Calculated properties

Formula	Symmetry	Case	Theory	Remark	Result	measured
tetragonal TiSc2SrO6	P4/mmm	-	MACE-MPA-0 (machine-learned potential)	without LO-TO splitting	highest zone-center phonon frequency 789 cm⁻¹	-
rock-salt tantalum monocarbide	-	P = 2.5 GPa	GGA-PBE	-	volume 11.1 Å³ per atom	TaC (Fm-3m) at ambient pressure: volume = 11.04 Å³/atom (diffraction)
tetragonal AgCo2Ti	P4/mmm	-	GGA-PBE	-	density of states within about 0.2 eV of the Fermi level 0.619 states/eV per atom; mean Fermi velocity 2.376 10⁵ m/s; spin polarisation near the Fermi level -83.39 %; largest spin moment on one atom 0.641 μB	-
triclinic FeY2Ge4O12	P-1	-	PBE+U	-	formation energy -2.60 eV per atom	-
MgSnN2	P3m1	at 8 GPa	GGA-PBEsol	-	lattice constant a 3.361 Å; lattice constant c 5.417 Å; density 5.358 g/cm³; mean distance to the nearest neighbour 2.013 Å; shortest distance from Mg to its first shell of neighbours 2.021 Å; longest distance from Mg to its first shell of neighbours 2.079 Å	-
rhombohedral Ga2InBiO6	R3	shear strain of +1.2% between the [1-100] and [0001] directions	PBE0@PBE	-	computed smallest direct gap 4.300 eV	-
orthorhombic ZrTi3N2	Amm2	P = 15 GPa	r²SCAN+rVV10	-	density of states within about 0.2 eV of the Fermi level 0.426 states/eV per atom	-
rhombohedral AlInB2N4	R3m	-	GGA-PBEsol	-	bulk modulus 217 GPa	-